Computed values

When diopside (CaMgSi$_{2}$O$_{6}$) [C2/c] (+1% equibiaxial strain in (001)) is calculated with DFT (r2SCAN), the a-axis length is 9.848 Å, the unit-cell edge length b is 9.000 Å, the unit-cell edge length c is 5.247 Å, the mass density is 3.222 g/cc, the mean distance to the closest neighbouring atom is 1.734 Å and the smallest first-neighbour distance of oxygen is 1.595 Å. Measurements on CaMgSi2O6 (C2/c) find a = 9.747, b = 8.932, c = 5.249 Å (powder XRD, on the paper's own axes). Measurements on unstrained CaMgSi2O6 (clinopyroxene, C2/c) find a density of 3.28 g/cm³ (298 K).
When Ba2ZrPbO6 [Fm-3m] is calculated with DFT-PBEsol (remark: doubtful), the m$_{h}$* (harmonic average over directions) is 1.232 m_0.
When Co4GeSn [P-6m2] (at 7.5 GPa) is calculated with LAK, the mean density of states in a window of roughly ±0.2 eV centred on E$_{F}$ is 0.919 states/eV per atom.
When MnB2 [P6/mmm] (-3.6% biaxial strain in the (11-20) plane, other dimensions held) is calculated with DFT (r2SCAN) (remark: not the ground state), the mean density of states in a window of roughly ±0.2 eV centred on E$_{F}$ is 0.416 states/eV per atom, the mean carrier speed at the Fermi energy is 4.035 10⁵ m/s, the spin polarisation in the vicinity of the Fermi level is 8.86 %, the largest atomic spin magnetic moment is 2.161 μ_B, the E$_{strain}$ is 21.60 meV/atom and the average in-plane stress (tensile positive) is -12.05 GPa. In experiments on unstrained MnB2 (P6/mmm), the ordered moment is 2.6 μB (powder, for Mn, neutron diffraction).
When Ni2In-type Mg$_{2}$Sn is calculated with revTPSS (remark: doubtful), the mean density of states in a window of roughly ±0.2 eV centred on E$_{F}$ is 0.347 states/eV per atom.
When Ta2ScLaO8 [Cm] (ε = +2% along [100], all other strain components zero) is calculated with BLYP (remark: doubtful), the m$_{h}$* (harmonic average over directions) is 5.001 m_0.
When anti-CdCl2-type Cs$_{2}$O (-1.5% equibiaxial strain in (0001)) is calculated with PET-MAD-S 1.6 (machine-learned potential) (remark: doubtful: it relaxed to a cell whose proportions differ from the given one's by over 8%; without LO-TO splitting), the highest phonon wavenumber at q = 0 (without LO–TO splitting) is 275 1/cm.
When MnFe2Pt [P3m1] is calculated with DFT-PBE (remark: doubtful), the mean density of states in a window of roughly ±0.2 eV centred on E$_{F}$ is 1.612 states/eV per atom, the mean carrier speed at the Fermi energy is 1.895 10⁵ m/s, the spin polarisation in the vicinity of the Fermi level is -8.93 % and the largest atomic spin magnetic moment is 2.777 μ_B.